Calculated properties

According to DFT-r2SCAN, BaSb₂O₆ (#123) (+1% biaxial strain in the (001) plane) has a lattice constant a of 3.987 Å, a lattice constant c of 8.026 Å, a density of 6.206 g/cm³, a mean distance to the nearest neighbour of 2.063 Å, a shortest distance from Sb to its first shell of neighbours of 1.889 Å and a longest distance from Sb to its first shell of neighbours of 2.124 Å. At the PET-MAD-S 1.6 (machine-learned potential) level, InZn₂AgS₄ (#121) shows a lowest optical phonon at the zone centre (negative if imaginary) of 52.83 cm⁻¹, a mean lattice thermal conductivity at 300 K of 2.590 W/(m K), a lattice thermal conductivity across the c axis at 300 K of 2.653 W/(m K), a lattice thermal conductivity along the c axis at 300 K of 2.463 W/(m K) and a mean lattice thermal conductivity at 300 K with a single isotope of each element of 2.619 W/(m K). According to DFT-r2SCAN, ordered Mg₀.₇₅Cd₀.₂₅O (#47) (+0.75% uniaxial strain along [100]) has an energy relative to the unstrained cell of 0.469 meV/atom and a uniaxial stress, positive in tension of 1.915 GPa. At the DFT-r2SCAN level, BaRhSnGe2 (I4mm) shows a density of states within about 0.2 eV of the Fermi level of 0.351 states/eV per atom, a Drude plasma energy (mean over directions) of 4.056 eV, a Drude plasma energy (in the basal plane) of 3.930 eV, a Drude plasma energy (along c) of 4.296 eV, a resistivity times mean free path, ρλ (mean over directions) of 20.09 10⁻¹⁶ Ω m² and a resistivity times mean free path, ρλ (in the basal plane) of 21.75 10⁻¹⁶ Ω m². At the DFT-HSE06 level, Hg₂MgS₃ (#9) shows a formation energy of -0.7 eV/atom. According to DFT-HSE06, In₂YCsBrCl₅ (#1) has a longitudinal speed of sound in a polycrystal of 1.803 km/s, a transverse speed of sound in a polycrystal of 0.875 km/s and an elastic Debye temperature of 86.68 K. According to DFT-HSE06, BiScO₃ (#9) (+3% biaxial strain in the (001) plane) has a calculated band gap of 4.1 eV. At the PET-OMat-S (machine-learned potential) level, ordered Ba₀.₅Ca₀.₅ (#164) shows a formation energy of 0.1 eV/atom. According to DFT-PBEsol, Al₅NPAs₃ (#8) has a formation energy of -0.5 eV/atom. According to GFN1-xTB (tight binding), ordered AlP₀.₂₅As₀.₇₅ (#115) has an elastic constant C44 of 40.25 GPa, a Poisson's ratio (Hill average) of 0.309, a Vickers hardness (empirical estimate) of 4.554 GPa, a longitudinal speed of sound in a polycrystal of 5.580 km/s, a transverse speed of sound in a polycrystal of 2.934 km/s and an elastic Debye temperature of 351.0 K. According to DFT-r2SCAN, ordered Ba₀.₅Ca₀.₅Ag₂Si₂ (#65) has a lowest optical phonon at the zone centre (negative if imaginary) of 69.95 cm⁻¹. At the HSE06+D3(BJ) level, Hf4Se4TeS3 (P3m1) shows a calculated band gap of 1.0 eV. At the DFT-PBEsol level, NaIBr₂ (#166) (remark: without LO-TO splitting) shows a highest zone-center phonon frequency of 169 cm-1. At the PET-OMat-S (machine-learned potential) level, Co4NiPtGa6 (I4/mmm) shows a volume of 13 Å³/atom. At the DFT-HSE06 level, HfZr2ScGa4Sb4 (Imm2) shows a calculated band gap of 0.0 eV. At the DFT (LDA) level, NiLa₂P₂ (#139) (+3% biaxial strain in the (100) plane) shows a volume of 24 Å³/atom. At the SevenNet-0 (machine-learned potential) level, CdAgLaSb₂ (#156) shows a lowest optical phonon at the zone centre (negative if imaginary) of 44.36 cm⁻¹. According to DFT-r2SCAN, SnGa₂Ni₂ (#164) (-4.5% biaxial strain in the (0001) plane) has a lowest optical phonon at the zone centre (negative if imaginary) of 135.5 cm⁻¹. According to MACE-MPA-0 (machine-learned potential), MgBaTe₂ (#160) has a lowest optical phonon at the zone centre (negative if imaginary) of 63.85 cm⁻¹. According to DFT-r2SCAN, Ga₅CoZr (#123) has a formation energy of -0.4 eV/atom. At the DFT-PBEsol level, GaV₄Ge (#123) (+2% biaxial strain in the (001) plane, other dimensions held) shows a density of states within about 0.2 eV of the Fermi level of 0.814 states/eV per atom, an energy relative to the unstrained cell of 13.76 meV/atom and a mean in-plane stress, positive in tension of 7.780 GPa. At the r2SCAN0 level, ordered In₀.₅Ga₀.₅N (#160) (+2% biaxial strain in the (0001) plane, other dimensions held) shows a calculated smallest direct gap of 2.017 eV. Measurements on In0.5Ga0.5N (alloy, wurtzite, P63mc) find a band gap of 1.75 eV (film, 295 K, optical absorption). At the HSE06+BSE level, orthorhombic ZnGeN2 (Pna21) (+2.25% biaxial strain in the (001) plane) shows a refractive index at 589 nm with excitons of 2.506. Measurements on ZnGeN2 (Pna21) find a refractive index of 2.34 (film, at 632.8 nm, in the basal plane, TM guided mode, assumed to be n_y). According to DFT-r2SCAN, ordered K₀.₇₅Rb₀.₂₅ClF (#38) has a mean electron effective mass of 1.70 m_e. At the PBE0-1/3 level, ordered In₀.₅Ga₀.₅S₀.₅Se₀.₅ (#8) shows a calculated band gap of 2.4 eV. At the RS-DDH level, ordered In₀.₂₅Ga₀.₂₅Al₀.₅N (#166) (+2% biaxial strain in the (0001) plane) shows a calculated smallest direct gap of 3.465 eV. At the PBEsol+DMFT level, NaBTiO₄ (#82) shows a largest lasting moment of a d shell in the paramagnet of 0.000 μB and a largest instantaneous moment of a d shell of 1.221 μB. At the DD-RSH-CAM level, r-BN (#160) (-1% biaxial strain in the (0001) plane) shows a calculated band gap of 6.5 eV. Experiment gives unstrained BN (3-layer polytype, R3m) an optical gap of 5.95 eV (8 K, micro-photoluminescence). At the DFT-PBEsol level, SnNi₂Er₂ (#71) (remark: not the ground state) shows a density of states within about 0.2 eV of the Fermi level of 2.984 states/eV per atom, a spin polarisation near the Fermi level of -81.65 % and a largest spin moment on one atom of 2.543 μB. According to rVV10, AlSeH (P1) (on the lattice of GaSeH) (remark: doubtful: the differences between the cells may be largely numerical noise or rounding; without LO-TO splitting) has a highest zone-center phonon frequency of 4281 cm-1. According to HISS, BiSnIn₂Cu (#156) has a volume of 26 Å³/atom. At the DFT-r2SCAN level, PtSeO4 (I-4) shows a density of 6.929 g/cm³, a mean distance to the nearest neighbour of 1.740 Å, a lattice constant a of 6.169 Å and a lattice constant c of 4.258 Å.